## ilmenite-type ZnTiO3, biaxially strained by -1.2% in the (11-20) plane
DFT (PBEsol) results
cell length c: 13.66 angstrom
mass density: 5.304 g/cm3
average distance from each atom to its closest neighbor: 1.893 angstrom
shortest Ti–neighbor distance in the first coordination shell: 1.861 angstrom
largest Ti–ligand distance in the first coordination shell: 2.075 angstrom
strain along the (11-20) plane normal: 1.072 %
observed: unstrained ZnTiO3 (R-3): density 5.12 g/cm³ (298 K); unstrained ZnTiO3 (ecandrewsite (ilmenite type), R-3): a = 5.077, c = 13.92 Å (powder)

## Cu2SnMoTe6 (R3)
DFT (r2SCAN) results
remark: doubtful: it includes the strain energy of another functional's geometry
enthalpy of formation: -0.01 eV atom⁻¹

## ordered Mg0.5Cd0.5Te (P3m1)
HSE06@PBE results
computed band gap Eg: 2.08 eV

## Cd2SnGeO6 (R3)
SevenNet-l3i5 (machine-learned potential) results
elastic constant C44: 25.83 GPa
Poisson's ratio (Hill): 0.359
polycrystalline longitudinal sound velocity: 5.327 km s⁻¹
transverse wave speed cT in a polycrystalline solid: 2.501 km s⁻¹
elastic-constant Debye temperature TD: 358.9 K

## Mn4N (Pm-3m)
DFT (PBEsol) results
remark: doubtful
density of electronic states g(E) within roughly 0.2 eV on either side of the Fermi level: 0.967 states/eV per atom
spin polarization near the Fermi level: 59.81 %
largest on-site spin moment: 3.047 Bohr magnetons
observed: ordered moment 0.9 μB (perovskite type, for Mn, Mn(f) site, antiparallel to Mn(e))

## NbSe2, sheet, -1.5% biaxial strain in its plane
GFN1-xTB (tight binding) results
lowest ω_opt(Γ) (< 0 if imaginary): 112.1 cm-1

## GaAl5As6 (Pm)
DFT (PBEsol) results
enthalpy of formation: -0.41 eV atom⁻¹

## RhCo (P3m1), P3m1 ordering, 38% unlike pairs
MACE-MPA-0 (machine-learned potential) results
enthalpy of formation: 0.07 eV atom⁻¹

## ordered Zr0.5Ti0.5O2 (P2/c)
DFT-LDA results
atomic volume: 12.4 Å³ per atom

## Sn2CGe (P-6m2)
DFT-LDA results
remark: doubtful
mean Fermi speed: 4.616 10⁵ m/s

## Ag5CrO4 (Pmn21)
DFT (r2SCAN) results
net spin moment: 0.00 μ_B/atom

## NbMoIrAg (Pmm2)
DFT (PBE) results
remark: without LO-TO splitting
highest optical phonon frequency at Γ: 240 cm-1

## IrNi3Si4 (R3)
optB88-vdW results
density of electronic states g(E) within roughly 0.2 eV on either side of the Fermi level: 0.267 states/eV per atom

## PbSiS3 (R3c), +2% [0001] uniaxial strain
DFT (PBE) results
computed lowest direct bandgap: 1.507 eV

## BaBi2 (Cmcm)
DFT (r2SCAN) results
density of electronic states g(E) within roughly 0.2 eV on either side of the Fermi level: 0.302 states/eV per atom

## TiMoSTe3 (P3m1), -0.75% uniaxial strain along [0001]
DFT-LDA results
atomic volume: 23.2 Å³ per atom

## Dy2O3 (P-3m1)
DFT (PBEsol) results
net spin moment: 2.00 μ_B/atom

## HfTi3CN (Amm2), -1% uniaxial strain along [100]
DFT (PBE) results
density of electronic states g(E) within roughly 0.2 eV on either side of the Fermi level: 0.564 states/eV per atom

## InAlO3 (R32)
DFT (PBEsol) results
lattice parameter along the a axis: 5.188 angstrom
cell length c: 13.59 angstrom
mass density: 5.969 g/cm3
average distance from each atom to its closest neighbor: 1.971 angstrom

## CeCo2GeSi (I4mm)
SCAN results
remark: doubtful: it includes the strain energy of another functional's geometry
enthalpy of formation: -0.65 eV atom⁻¹

## ordered Si0.5Ge0.5 (P-3m1)
Tersoff (force field) results
remark: without LO-TO splitting
highest optical phonon frequency at Γ: 503 cm-1
observed: Si0.5Ge0.5 (diamond-type random alloy, Fd-3m): highest zone-centre phonon 490 cm⁻¹ (film, 300 K, Raman scattering)

## ordered Mg0.5Zn0.5O (P4mm)
DFT (r2SCAN) results
lattice parameter along the a axis: 2.999 angstrom
cell length c: 12.71 angstrom
mass density: 5.302 g/cm3
average distance from each atom to its closest neighbor: 2.107 angstrom
shortest Zn nearest-neighbor distance: 2.120 angstrom

## RhS2 (Pnnm)
DFT (PBE) results
atomic volume: 16.7 Å³ per atom
observed: RhS2 (Pa-3): volume 14.40 Å³/atom (diffraction)

## MgO (Fm-3m), +2.4% biaxial strain in the (001) plane, other dimensions held
DFT (PBEsol) results
computed lowest direct bandgap: 3.896 eV
observed: unstrained MgO (Fm-3m): band gap 7.77 eV